DFT results

formula	space group	system	method	remark	highest phonon wavenumber at q = 0 (without LO–TO splitting) [1/cm]	experimental value
W5Rh	#123	-	DFT-PBEsol	without LO-TO splitting	202	-
UV2	Fd-3m	+3% uniaxial strain along [001]	DFT-PBEsol	without LO-TO splitting	340	-
B1 PbS	-	(110) in-plane biaxial strain of +1%, no out-of-plane cell relaxation	DFT-PBEsol	without LO-TO splitting	63	unstrained PbS (Fm-3m): highest zone-centre phonon 65.04 cm⁻¹ (300 K, zone-centre TO phonon)
Co4AgNiAl2	#65	-	MACE-MPA-0 (machine-learned potential)	without LO-TO splitting	333	-
BeCd3S2Te2	#160	-	SG4	without LO-TO splitting	580	-
Pu4LuCo3	I4/mcm	-	SevenNet-0 (machine-learned potential)	doubtful: it relaxed to a cell whose proportions differ from the given one's by over 8%; without LO-TO splitting	223	-
MgSc2Fe	#123	-1% biaxial strain parallel to (001)	SevenNet-0 (machine-learned potential)	without LO-TO splitting	191	-
Ti2NiF9	P-3m1	-	DFT-PBEsol	without LO-TO splitting	577	-
Co6PdFe	#25	-	PET-OMat-S (machine-learned potential)	without LO-TO splitting	300	-
TiTa2Mo5	#139	-	PET-MAD-S 1.6 (machine-learned potential)	without LO-TO splitting	262	-
RbKCu4Cl4I2	#6	-	PET-MAD-S 1.6 (machine-learned potential)	without LO-TO splitting	244	-
Sc2Zr6AsP3	Amm2	-	PET-OMAD-S (machine-learned potential)	without LO-TO splitting	328	-
C18H10F3NO6S4	#2	under 1 GPa	HSE06+D3(BJ)	doubtful: the cell isn't fully relaxed; without LO-TO splitting	3247	-
In5NSb4	#65	-	PET-OMAD-S (machine-learned potential)	without LO-TO splitting	359	-
Pu2Pt2In	#127	-	PET-OMat-S (machine-learned potential)	not the ground state; without LO-TO splitting	125	-
MoRuCu	I4mm	-	DFT-PBEsol	without LO-TO splitting	244	-
C13P2	R-3m	-	PET-MAD-S 1.6 (machine-learned potential)	without LO-TO splitting	1773	-
SrPbSSe	#160	-	DFT (LDA)	without LO-TO splitting	212	-
SiGe	#187	+1.5% biaxial strain parallel to (10-10)	PET-MAD-S 1.6 (machine-learned potential)	without LO-TO splitting	450	Si0.5Ge0.5 (diamond-type random alloy, Fd-3m): highest zone-centre phonon 490 cm⁻¹ (film, 300 K, Raman scattering)
SrMg2As2O8	P-3	-	DFT-PBEsol	without LO-TO splitting	993	-
Nb4Pt3Rh	Pmmm	-	DFT-PBEsol	without LO-TO splitting	251	-
HfVMoGa4	#119	-	PET-OMAD-S (machine-learned potential)	without LO-TO splitting	292	-
hexagonal HfB2	-	[0001] axis strained by +3%, remaining dimensions unchanged	CHGNet 0.3.0 (machine-learned potential)	without LO-TO splitting	629	-
C9H8INO2S	P-1	at 1.5 GPa	PET-MAD-S 1.6+D3(BJ) (machine-learned potential)	without LO-TO splitting	3154	-